NaU(SO4)2·H2O (P3221) / r²SCAN+U / volume 12.4 Å³ per atom [observed: volume 12.30 Å³/atom (296 K, diffraction)]
strontium thorium sulfide SrThS3 (Pnma) / r²SCAN+rVV10 / distance to the next valence band 0.04 eV
LaScPt2Zn (I-4m2) / r2SCAN meta-GGA / mean Bader basin volume (La) 21.6 Å³ / mean Bader basin volume (Sc) 11.1 Å³ / mean Bader basin volume (Pt) 27.5 Å³ / mean Bader basin volume (Zn) 16.4 Å³
Ba-Zr-Bi compound BaZrBi2 (R-3m) / r²SCAN+rVV10 / interband ε2 (3 eV) 10 / interband ε2 (5 eV) 7.3
ClHg2I3 (Pmm2) / r²SCAN+SOC / valence spin splitting 0.00 meV / valence spin splitting coefficient α 0.07 eV Å / conduction spin splitting 12 meV / conduction spin splitting coefficient α 0.41 eV Å
CsKCaH4 (I4mm) / r2SCAN meta-GGA / nearest neighbours (Ca–H) 2.25 Å / nearest neighbours (Cs–H) 2.95 Å / nearest neighbours (K–H) 3.02 Å
AgCsO6P2 (P21/c) / r2SCAN meta-GGA / volume 16.5 Å³ per atom
Ba2CoRhO6 (I4/mmm) / r²SCAN+U / wavelength (dip in reflectance) 480 nm / reflectance (dip in reflectance) 14 %